According to PET-OMat-S (machine-learned potential), a neutral Al vacancy (next to 8 Al, 2 Ti and 2 W) in TiWAl6 (C2/m) (24-atom cell, from the pure elements) has a defect formation enthalpy ΔHf of 1.6 eV.
According to PBE, delta′-niobium mononitride has a DOS near EF (about ±0.4 eV) of 0.209 states/eV per atom.
According to PBE, TiBi2NiS6 (R3) (remark: not the ground state) has a highest spin magnetic moment among all atomic sites of 1.111 μB.
At the PBE+D3(BJ) level, a 2D form of BiSbTe3 (C2/m) (2L) shows an IP of 4.8 eV.
At the PET-OMAD-S (machine-learned potential) level, In3PSb2 (P3m1) shows a modulus of rigidity (Hill average) of 20.89 GPa, an isotropic Young's modulus in the Voigt–Reuss–Hill (VRH) scheme of 54.48 GPa, a stiffness matrix element C11 of 77.47 GPa, a stiffness matrix element C12 of 30.95 GPa, a stiffness matrix element C13 of 28.25 GPa and a stiffness matrix element C33 of 87.65 GPa.
At the r2SCAN level, La2Na2Si3O10 (I4/mmm) shows a unit-cell parameter a of 3.527 Å and a cell length c of 29.37 Å.
At the LDA level, BiPb2Sr2As2Cl3 (Cm) (remark: doubtful: it includes the strain energy of another functional's geometry) shows a ΔE_mix vs. Cm Sr2Pb2As3Cl3 and Cm Sr2Pb2Bi3Cl3 of -1.554 meV per atom.
Measurements on Cu2O (Pn-3m) find a volume of 12.96 Å³/atom (diffraction). At the r2SCAN level, cuprite dicopper oxide shows a mean atomic volume of 13 Å3/atom.
According to optB88-vdW, the (1 1 0) facet of MnTi2Ca2O8 (C2/m) (5.2-Å-thick slab) has a magnetization M of 0.2 μ_B/atom.
According to PBEsol+U, a N-on-O substitution (N_O) in titania (P6222) (doped with 16.7% nitrogen) has a cell spin magnetic moment of 1 μB and a highest spin magnetic moment among all atomic sites of 0.537 μB.
At the LDA level, a neutral interstitial Cu atom (Cu_i) in Al4P3As (Amm2) (32-atom supercell) shows a calculated largest gap near EF of 1.129 eV and a calculated energy gap between occupied and unoccupied states of 0.000 eV.
In experiments on NiPS3 (C2/m), the ordered moment is 1.05 μB (monoclinic layered honeycomb, for Ni, quoted from earlier experiment). According to r2SCAN+rVV10, nickel thiophosphate (C2/m) has a highest spin magnetic moment among all atomic sites of 1.356 μB.
At the r2SCAN0 level, a K-on-Ba substitution (K_Ba) in ZrHfBa2O6 (P4/mmm) (doped with 25% potassium) shows a calculated energy gap between occupied and unoccupied states of 0.000 eV.
At the vdW-DF-cx level, PtOS (P3m1) shows a mean atomic volume of 14 Å3/atom.
At the PBE level, a Ga-on-Ge substitution (Ga_Ge) (site 2 of 6) in Ge3Si (P3m1) (1/24 substitution) shows a unit-cell parameter a of 4.010 Å, a cell length c of 13.20 Å, a mean dopant–neighbour distance over the 4 closest atoms of 2.440 Å and a volumetric strain based on volume per atom of 0.162 %.
At the PBE0@PBE level, a 2D form of Sn2SeS3 (P-3m1) (3L) shows a calculated energy gap of 2.6 eV.
At the MEAM (force field) level, Cu2Co3 (Immm) (remark: without LO-TO splitting) shows a highest-frequency Γ mode without LO–TO splitting of 277 cm⁻¹.
According to HSE06@PBE, the (10-10) facet of CdHgS2 (P63mc) (7.2-Å-thick slab) has a CBM depth below vacuum of 4.6 eV.
According to HSE03, the (101) surface of Mg4SiGe (P4/mmm) (14.5 Å film) has an IP of 3.4 eV.
According to r2SCAN, the (11-20) facet of GeSiCSn (P3m1) (7.5-Å-thick slab) has a CBM depth below vacuum of 4.4 eV.
According to WC, the (0 0 1) facet of sodium orthothiostannate (P-421c) (14.0-Å-thick slab) (remark: doubtful: it includes the strain energy of another functional's geometry) has a surface energy per unit area of 0.4 J/m2.
At the PBEsol level, the (11-20) surface of SrBiSbO6 (P312) (8.2 Å film) shows a CBM depth below vacuum of 5.9 eV.
According to PBEsol, a neutral N vacancy in rock-salt ScN (Fm-3m) (54-atom cell) has a mean outward relaxation of the nearest neighbours around the defect of 0.084 Å and a greatest distance moved by any host atom of 0.084 Å.
At the PBE+D3(BJ) level, a 2D form of Ga6Te3Se2S (remark: doubtful) shows an IP of 5.5 eV.